DFT results

1. NaGa₄ [I4/mmm]: r2SCAN volume 19.6 Å³/atom; vs measured: volume 19.96 Å³/atom (diffraction)
2. BeCd₂Te₃ [Cc]: HISS volume 29.9 Å³/atom
3. BaNb₂O₆ [C2/m]: r2SCAN+D3(BJ) volume 15.5 Å³/atom; vs measured: BaNb2O6 (P21/c): volume 13.86 Å³/atom (diffraction)
4. epsilon-Fe, under biaxial strain of +0.75% in the (112̄0) plane: r2SCAN+rVV10 volume 9.9 Å³/atom; vs measured: unstrained Fe (Im-3m): volume 11.64 Å³/atom (10 K, diffraction)
5. SrCaS2O8 [R-3]: r2SCAN+D4 volume 12.7 Å³/atom
6. SrCa₂LaIr [P4/mmm]: PET-OMat-S (machine-learned potential) volume 37.2 Å³/atom
7. MgSc3O [Pmmm]: rMS-RPBEl volume 19.2 Å³/atom
8. KNaBa2Br6 [R3], -1.5% biaxial strain in the (0001) plane: r2SCAN volume 39.2 Å³/atom
9. VPt [P4/mmm], +3% biaxial strain in the (100) plane: r2SCAN volume 14.7 Å³/atom; vs measured: unstrained VPt (P4/mmm): volume 14.08 Å³/atom (diffraction)
10. ScSbSe [P4/nmm], uniaxial strain ε = +3% along [001]: PBEsol volume 23.7 Å³/atom
11. YScAlN₃ [P3m1], uniaxial strain ε = +0.8% along [11̄00]: LAK volume 11.7 Å³/atom
12. Mg₂HfGeSe₆ [R3]: PBEsol volume 23.1 Å³/atom